* diamond cubic Si [Fd-3m]: DFT-PBEsol volume per atom 20 Å^3/atom [experiment: volume = 20.02 Å³/atom (298 K, diffraction)]